Simulation summary

tetragonal HfZr$_2$CN$_2$ [I4/mmm]; PET-OMat-S (machine-learned potential); volume per atom: 12.3 Å³ per atom
trigonal ordered Cd$_{0.5}$Hg$_{0.5}$S [P3m1], SL with (m, n) = (1, 1); CHGNet 0.3.0 (machine-learned potential); volume per atom: 26.7 Å³ per atom
tetragonal ordered CdS$_{0.5}$Se$_{0.5}$ [P$\bar{4}$m2]; PET-MAD-S 1.6 (machine-learned potential); volume per atom: 27.0 Å³ per atom
In2GaAlAs4 [Pmm2]; PBEsol; volume per atom: 25.3 Å³ per atom
Sn3Si [P-4m2]; PET-MAD-S 1.6 (machine-learned potential); volume per atom: 31.2 Å³ per atom
In2AlGaP2As2 [Pm], 3 + 3 superlattice; MACE-MPA-0 (machine-learned potential); volume per atom: 25.0 Å³ per atom
hcp Al; PET-OMAD-S (machine-learned potential); volume per atom: 16.3 Å³ per atom [measured: Al (Fm-3m): volume = 16.41 Å³/atom (diffraction)]
HfCl4 [P2/c]; vdW-DF-cx; volume per atom: 26.9 Å³ per atom [measured: volume = 27.35 Å³/atom (diffraction)]
monoclinic Ni$_2$PdCo [P2/m]; PBEsol; volume per atom: 11.6 Å³ per atom
hexagonal Ta$_2$CN [P$\bar{6}$2m], SL with (m, n) = (1, 1); LAK; volume per atom: 12.1 Å³ per atom
orthorhombic VTiSiGe [Pmmn], SL with (m, n) = (1, 1); r2SCAN; volume per atom: 14.4 Å³ per atom
tetragonal NbZrN$_2$ [P4/mmm]; PET-OMat-S (machine-learned potential); volume per atom: 11.6 Å³ per atom
rhombohedral ordered Cd$_{0.5}$Hg$_{0.5}$S$_{0.5}$Se$_{0.5}$ [R3m]; AM05; volume per atom: 27.7 Å³ per atom
Ba2TiSnO6 [P4/mmm]; rigid-ion Morse (force field); volume per atom: 13.4 Å³ per atom
tetragonal ScSrSi$_4$ [I$\bar{4}$m2]; SevenNet-l3i5 (machine-learned potential); volume per atom: 20.4 Å³ per atom
rhombohedral LuCsS$_2$ [R$\bar{3}$m]; SevenNet-l3i5 (machine-learned potential); volume per atom: 28.2 Å³ per atom